AlAsGa₃P₃ (R3m, no. 160) / PBEsol / average volume per atom 20.8 Å^3/atom
GeO₈SiTi₂ (Imm2, no. 44), -3% equibiaxial strain in (001) / r2SCAN / average volume per atom 9.1 Å^3/atom
yttrium platinum bismuthide (F4̄3m, no. 216) / r2SCAN / average volume per atom 25.1 Å^3/atom
CaGa₈Sc (C2/m, no. 12) / PBEsol / average volume per atom 19.1 Å^3/atom
CeNiSi2 (Cmcm) / SevenNet-0 (machine-learned potential) / average volume per atom 17.0 Å^3/atom
4H-silicon carbide (P6₃mc, no. 186), -1% equibiaxial strain in (112̄0) / PBEsol / average volume per atom 10.2 Å^3/atom [measured: unstrained SiC (R3m): volume 10.33 Å³/atom (diffraction)]
nickel (I4/mmm, no. 139) / PBEsol / average volume per atom 10.5 Å^3/atom [measured: Ni (Fm-3m): volume 10.94 Å³/atom (293 K, diffraction)]
cristobalite-type boron arsenate, +3% equibiaxial strain in (001) / PET-OMat-S (machine-learned potential) / average volume per atom 12.5 Å^3/atom [measured: unstrained BAsO4 (I-4): volume 11.26 Å³/atom (diffraction)]
PdNiGe (Pmn21) / PBEsol / average volume per atom 13.2 Å^3/atom
CsCu₃S₂ (C2/m, no. 12) / PET-OMat-S (machine-learned potential) / average volume per atom 19.8 Å^3/atom
C₂TaZr (P4/mmm, no. 123) / r2SCAN / average volume per atom 12.0 Å^3/atom
Al₂As₄Ga₃P (R3m, no. 160) / r²SCAN+D4 / average volume per atom 22.1 Å^3/atom
copper(II) sulfide (P4₂/mmc, no. 131) / PBE+U / average volume per atom 18.3 Å^3/atom [measured: CuS (P63/mmc): volume 17.04 Å³/atom (diffraction)]
HfN₃TiZr (P3m1, no. 156) / r2SCAN / average volume per atom 11.1 Å^3/atom
ReS₂SnTe₂ (Imm2, no. 44), +0.5% equibiaxial strain in (100) / r2SCAN / average volume per atom 28.2 Å^3/atom
bcc iron (Im3̄m, no. 229) / PBEsol / average volume per atom 11.0 Å^3/atom [measured: volume 11.77 Å³/atom (300 K, diffraction)]
Na₂NbO₄Zn (P6̄m2, no. 187) / PBE / average volume per atom 14.3 Å^3/atom
C₂MnO₆ (P2₁/c, no. 14), +2.4% equibiaxial strain in (001) / r²SCAN+D3(BJ) / average volume per atom 13.7 Å^3/atom [measured: unstrained C2MnO6 (C2/c): volume 14.68 Å³/atom (diffraction)]
GeN₄SiZn₂ (Pc, no. 7), uniaxial [001] strain of -1.2% / PBEsol / average volume per atom 10.7 Å^3/atom
Al₃As₂P (P3m1, no. 156) / PBEsol / average volume per atom 22.1 Å^3/atom
CuCoAl (Pmmm) / PBEsol / average volume per atom 13.7 Å^3/atom
triiron silicide (Pm3̄m, no. 221) / PBE / average volume per atom 11.5 Å^3/atom [measured: Fe3Si (Fm-3m): volume 11.24 Å³/atom (diffraction)]
GaIn₂P₃ (P3m1, no. 156) / PET-OMAD-S (machine-learned potential) / average volume per atom 23.6 Å^3/atom
CGeSiSn (Pmm2, no. 25) / PBE / average volume per atom 18.7 Å^3/atom